DFT results

| compound | space group | system | theory | remark | result | observed |
|---|---|---|---|---|---|---|
| Ca2TeF2 | #164 | under biaxial strain of -0.5% in the (11-20) plane | vdW-DF2 | - | theoretical band gap 1.4 eV | - |
| SrScAg2Ga2 | #164 | - | HSE | - | theoretical band gap 0.0 eV | - |
| YInHf2O7 | #74 | - | r²SCAN | - | formation energy -3.3 eV per atom | - |
| HgInAsS | #160 | - | r²SCAN | without LO-TO splitting | highest zone-center phonon frequency 281 cm⁻¹ | - |
| ScIrSi3 | #107 | constrained to the YIrSi3 lattice | GGA-PBEsol | - | density of states within about 0.2 eV of the Fermi level 0.327 states/eV per atom | - |
| VTa5C6 | #12 | - | GGA-PBEsol | - | volume 11 Å³ per atom | - |
| Hf2MnCo3 | R-3m | - | OFR2 | - | net magnetic moment 0.6 μB per atom | - |
| T′-type La3Ni2O6 | - | - | PBEsol+DMFT | - | largest lasting moment of a d shell in the paramagnet 1.415 μB; largest instantaneous moment of a d shell 1.618 μB | - |
| TcPt3O6 | #65 | +3% biaxial strain parallel to (010), zero out-of-plane strain | PET-MAD-S 1.6 (machine-learned potential) | doubtful: it relaxed to a cell whose proportions differ from the given one's by over 8% | energy relative to the unstrained cell 31.22 meV/atom; mean in-plane stress, positive in tension 13.61 GPa | - |
| TiTe | Cmcm | - | AM05 | - | density of states within about 0.4 eV of the Fermi level 0.766 states/eV per atom | - |
| C8H6BrN3O2 | #2 | under biaxial strain of +1.2% in the (001) plane | rVV10 | - | volume 11 Å³ per atom | unstrained C8H6BrN3O2 (P-1): volume 11.27 Å³/atom (298 K, diffraction) |
| LaTiNi2Ge2 | #164 | under biaxial strain of +1% in the (0001) plane | PET-OMat-S (machine-learned potential) | - | energy relative to the unstrained cell 2.684 meV/atom; mean in-plane stress, positive in tension 2.410 GPa | - |